We ran PBEsol on CuZnGaSe3 (Cc) and found that its atomic volume is 21.8 A^3/atom.

We ran PBEsol on WAl8 (I4/mmm) and found that its atomic volume is 15.7 A^3/atom.

When tetragonal BaLa5Te8 (I-4, no. 82) is calculated with r²SCAN, the atomic volume is 33.8 A^3/atom.

When V2CuZn (Ama2) is calculated with PBEsol, the atomic volume is 12.9 A^3/atom.

We ran PBEsol on orthorhombic Fe3Co3Pd2 (Fmmm, no. 69) and found that its atomic volume is 11.9 A^3/atom.

When monoclinic ordered Hf0.5Zr0.5Se1.75Te0.25 (Cm, no. 8) (-1% [001] uniaxial strain) is calculated with r²SCAN+D3(BJ), the atomic volume is 26.0 A^3/atom.

Measurements on unstrained CaTiO3 (I4/mcm) find a volume of 11.76 Å³/atom (298 K, diffraction). When tetragonal CaTiO3 (-0.75% [110] uniaxial strain) is calculated with SOGGA11, the atomic volume is 11.5 A^3/atom.

We ran BEEF-vdW on Pb2CdSnS4 (P4mm) and found that its atomic volume is 26.0 A^3/atom.

We ran PBEsol on monoclinic Cu2In3Sn2 (C2/m, no. 12) and found that its atomic volume is 21.2 A^3/atom.

We ran HSE06 on tetragonal ZrSiC2 (P-4m2, no. 115) and found that its atomic volume is 13.2 A^3/atom.

We ran SevenNet-l3i5 (machine-learned potential) on orthorhombic ScAgAlSn (Pmmm, no. 47) and found that its atomic volume is 20.0 A^3/atom.

We ran MACE-MPA-0 (machine-learned potential) on trigonal Cu6CAs2 (P-31m, no. 162) (pressure: 10 GPa) and found that its atomic volume is 12.7 A^3/atom.

We ran SCAN+rVV10 on tetragonal CaAg6Si2 (P4/mmm, no. 123) and found that its atomic volume is 17.9 A^3/atom.

When tetragonal Ta2Ru5Co (P4/mmm, no. 123) (-1.5% (100) biaxial strain) is calculated with PBEsol, the atomic volume is 13.7 A^3/atom.

When orthorhombic Cu3InSn3Bi (Pmm2, no. 25) (pressure: 4.5 GPa) is calculated with SevenNet-0 (machine-learned potential), the atomic volume is 21.4 A^3/atom.

We ran MS2 on Sr2CaNAs (P4/mmm) and found that its atomic volume is 24.7 A^3/atom.

We ran PET-OMat-S (machine-learned potential) on orthorhombic Pt6Cu2Zn (Fmmm, no. 69) and found that its atomic volume is 14.6 A^3/atom.

We ran r²SCAN on rhombohedral ZrMnZn3Hg (R3m, no. 160) (+1.6% [0001] uniaxial strain) (remark: doubtful) and found that its atomic volume is 16.9 A^3/atom.

When monoclinic SrPdIn3Ga (Cm, no. 8) (-1% [010] uniaxial strain) is calculated with HSE06, the atomic volume is 23.5 A^3/atom.

In experiments on CH6BF4N3 (R3m) at ambient pressure, the volume is 9.73 Å³/atom (diffraction). When rhombohedral CH6BF4N3 (R3m, no. 160) (pressure: 2 GPa) is calculated with PET-OMat-S+D3(BJ) (machine-learned potential), the atomic volume is 8.3 A^3/atom.

We ran PET-MAD-S 1.6 (machine-learned potential) on MgHfTiAg (P4mm) and found that its atomic volume is 19.3 A^3/atom.

When Cd3ZnS3Te (P3m1) (at 4 GPa) is calculated with r²SCAN, the atomic volume is 24.6 A^3/atom.

In the lab, unstrained CuInTe2 (I-42d) shows a volume of 29.33 Å³/atom (diffraction). We ran CHGNet 0.3.0 (machine-learned potential) on tetragonal CuInTe2 (I-42d, no. 122) (-2% (001) biaxial strain) and found that its atomic volume is 31.1 A^3/atom.

We ran r²SCAN on Co3GeO4 (I-42m) and found that its atomic volume is 11.5 A^3/atom.

We ran LDA on orthorhombic Sc3CoAg2 (Cmmm, no. 65) and found that its atomic volume is 17.0 A^3/atom.

We ran PET-OMat-S (machine-learned potential) on K2LiScBr6 (I4/m) (+0.75% biaxial strain in the (001) plane) and found that its atomic volume is 30.9 A^3/atom.

When monoclinic ordered Rb0.5Na0.5AgSe (C2/m, no. 12) is calculated with HSE06, the atomic volume is 36.1 A^3/atom.

Measurements on unstrained BN (P63/mmc) find a volume of 9.04 Å³/atom (diffraction). When hexagonal BN (+0.5% [1-100] uniaxial strain) is calculated with rev-vdW-DF2, the atomic volume is 9.0 A^3/atom.

We ran r²SCAN on Ta4ZnPbC2 (P-6m2) and found that its atomic volume is 15.3 A^3/atom.

We ran vdW-DF-cx on tetragonal Y2Ni5Si2 (P4/mmm, no. 123) and found that its atomic volume is 14.3 A^3/atom.

We ran PBEsol on tetragonal Ti3Au2In (P4/mmm, no. 123) and found that its atomic volume is 17.0 A^3/atom.

Measurements on TiO2 (Pnma) find a volume of 11.43 Å³/atom (diffraction). We ran PET-OMAD-S (machine-learned potential) on ramsdellite TiO2 (Pnma) and found that its atomic volume is 11.3 A^3/atom.